Simulation summary

formula; symmetry; case; method; remark; volume [A^3/atom]; experiment
Zr3PtNiMnAl3; P-6; -; HISS; -; 16; -
cubic LaTiO3; Pm-3m; at 8 GPa; PET-MAD-S 1.6 (machine-learned potential); -; 12; LaTiO3 (Pm-3m) at ambient pressure: volume = 12.05 Å³/atom (diffraction)
Nb3Pd4; I4/mmm; -; SG4; -; 16; -
LuWF6; Fm-3m; -; PET-MAD-S 1.6 (machine-learned potential); -; 18; -
HfTi3Si2Ge2; Pm; -; PET-MAD-S 1.6 (machine-learned potential); -; 16; -
ScLaSe3; P2_1/m; -; LDA; -; 26; -
Na2TcF6; P-3m1; -; WC; -; 13; -
NbHfB2; Amm2; -; vdW-DF-cx; -; 12; -
Ta2TiCo9; R3m; -; MACE-MPA-0 (machine-learned potential); -; 12; -
chalcopyrite AgAlSe2; -; -; HSE06; -; 25; volume = 23.83 Å³/atom (diffraction)
Cu2GeSe3; Cc; uniaxial [100] strain of -1%; GGA-PBEsol; -; 21; unstrained Cu2GeSe3 (Cc): volume = 21.48 Å³/atom (293 K, diffraction)
Hf2PtGe; P2_1/m; biaxially strained by +1.5% in the (001) plane; GGA-PBEsol; -; 19; -
rock-salt ScP; Fm-3m; -; HSE12s; -; 19; volume = 18.74 Å³/atom (diffraction)
Ba3PbO5; P-43m; -; MS2; -; 21; -
Ru2TaVO8; Imm2; biaxially strained by +1.2% in the (010) plane; r²SCAN; -; 11; -
Ag3PO4; I-42m; -; GGA-PBEsol; -; 14; Ag3PO4 (P-43n): volume = 13.68 Å³/atom (diffraction)
Sc5Co4Pb; P4/mmm; -; HSE06; doubtful: it relaxed to a cell whose proportions differ from the given one's by over 8%; 18; -
In7P4As3; R3m; R3m site ordering, fraction of unlike pairs = 14%; HSE06; -; 27; -
LuPdAl; Pnma; -; PET-OMAD-S (machine-learned potential); -; 19; -
ZnWO4; P2/c; biaxially strained by +1% in the (010) plane; r²SCAN; -; 11; unstrained ZnWO4 (P2/c): volume = 11.07 Å³/atom (293 K, diffraction)
Ba2Pd4AuBi3; P-4m2; -; SevenNet-l3i5 (machine-learned potential); -; 26; -
ordered LaP0.8Sb0.2; C2/m; -; GGA-PBEsol; -; 28; -
TiCo6Ge6; P6/mmm; uniaxial [11-20] strain of -3%; GGA-PBEsol; -; 12; -
cubic CaSiO3 perovskite; Pm-3m; biaxially strained by -2.25% in the (001) plane; HSE06; -; 9; unstrained CaSiO3 (P-1): volume = 13.26 Å³/atom (diffraction)
ordered Y2Se0.5Te2.5; C2/m; biaxially strained by -2.4% in the (010) plane; MACE-MPA-0 (machine-learned potential); -; 33; -
TaMnPtRh; I-4m2; -; r²SCAN; -; 15; -
Sc3Ag2Si4; C2/m; -; GGA-PBEsol; -; 17; -
Sc6Sn2N; P-3m1; -; GGA-PBEsol; -; 19; -
In5Sn2; C2/m; -; GGA-PBEsol; -; 26; -
MnNi2In3; P4/mmm; -; MACE-MPA-0 (machine-learned potential); -; 16; -
CaIn2Bi; P4/mmm; -; HSE06; -; 28; -
Ge; Im-3m; -; PET-OMat-S (machine-learned potential); -; 20; Ge (Fd-3m): volume = 22.63 Å³/atom (298 K, diffraction)